DFT results

NaPb3 [Pm-3m] / MACE-MPA-0 (machine-learned potential) / arithmetic mean of the Voigt and Reuss shear moduli 12.13 GPa / Hill-averaged Young's modulus 32.46 GPa / elastic stiffness coefficient c11 46.21 GPa / elastic stiffness coefficient c12 27.04 GPa / elastic stiffness coefficient c44 14.19 GPa / ν_VRH 0.338
BFN [No. 123] / PET-OMat-S (machine-learned potential) (remark: not the ground state) / arithmetic mean of the Voigt and Reuss shear moduli 87.40 GPa / Hill-averaged Young's modulus 216.7 GPa / elastic stiffness coefficient c11 273.3 GPa / elastic stiffness coefficient c12 88.93 GPa / elastic stiffness coefficient c13 86.32 GPa / elastic stiffness coefficient c33 195.3 GPa
In2GaAsSb2 [P3m1] / PET-OMat-S (machine-learned potential) / arithmetic mean of the Voigt and Reuss shear moduli 21.28 GPa / Hill-averaged Young's modulus 54.41 GPa / elastic stiffness coefficient c11 72.78 GPa / elastic stiffness coefficient c12 27.28 GPa / elastic stiffness coefficient c13 22.02 GPa / elastic stiffness coefficient c33 80.12 GPa
ZnMgGe2O6 [No. 146] / rigid-ion Morse (force field) / arithmetic mean of the Voigt and Reuss shear moduli 89.67 GPa / Hill-averaged Young's modulus 232.3 GPa / elastic stiffness coefficient c11 383.3 GPa / elastic stiffness coefficient c12 147.9 GPa / elastic stiffness coefficient c13 88.78 GPa / elastic stiffness coefficient c33 309.0 GPa
rocksalt chromium mononitride / PBE (remark: not the ground state; doubtful) / arithmetic mean of the Voigt and Reuss shear moduli 100.9 GPa / Hill-averaged Young's modulus 258.9 GPa / elastic stiffness coefficient c11 368.5 GPa / elastic stiffness coefficient c12 113.4 GPa / elastic stiffness coefficient c44 86.24 GPa / ν_VRH 0.283; vs lab value: Young's modulus 400 GPa (298 K); CrN (Fm-3m): C11 540 GPa (film, X-ray diffraction strain analysis of a polycrystalline coating), Poisson's ratio 0.22 (film)
ScSb3STe5 [No. 160] / MACE-MPA-0+D3(BJ) (machine-learned potential) / arithmetic mean of the Voigt and Reuss shear moduli 19.73 GPa / Hill-averaged Young's modulus 50.06 GPa / elastic stiffness coefficient c11 66.43 GPa / elastic stiffness coefficient c12 18.70 GPa / elastic stiffness coefficient c13 24.80 GPa / elastic stiffness coefficient c33 54.91 GPa
ZnTi4SiC2 [No. 187] / PET-OMat-S (machine-learned potential) / arithmetic mean of the Voigt and Reuss shear moduli 86.00 GPa / Hill-averaged Young's modulus 212.9 GPa / elastic stiffness coefficient c11 271.6 GPa / elastic stiffness coefficient c12 86.02 GPa / elastic stiffness coefficient c13 63.18 GPa / elastic stiffness coefficient c33 254.4 GPa
Fe2Ta [No. 227] / EAM (force field) / arithmetic mean of the Voigt and Reuss shear moduli 93.23 GPa / Hill-averaged Young's modulus 245.6 GPa / elastic stiffness coefficient c11 338.1 GPa / elastic stiffness coefficient c12 167.2 GPa / elastic stiffness coefficient c44 98.79 GPa / ν_VRH 0.317; vs lab value: Fe2Ta (P63/mmc): Young's modulus 282 GPa (nanoindentation)